compound	symmetry	case	method	remark	result	lab value
CdZn5Se6	C222	Fe substituting for Zn (site 1 of 3), 1 in 10	PBE0	-	calculated widest gap near the Fermi level 2.727 eV; calculated gap between filled and empty levels 2.727 eV; net spin moment of the cell 4 μB; largest spin moment on one atom 3.548 μB	undoped CdZn5Se6 (alloy, F-43m): band gap = 2.43 eV (295 K, free-exciton photoluminescence)
GaAl3Sb4	I-42m	Te substituting for Sb, 1 in 20	DFT-r2SCAN	doubtful	substitution energy 0.45 eV	-
(100) Cs2OsCl5Br surface	No. 107	7.3 Å thick	DFT-PBEsol	-	density of states within about 0.2 eV of the Fermi level 0.764 states/eV per atom; spin polarisation near the Fermi level -99.99 %; largest spin moment on one atom 1.210 μB	-
(110) Mn3Co surface	No. 123	3.9 Å thick	DFT-PBEsol	doubtful	net moment 1.08 μB/atom	-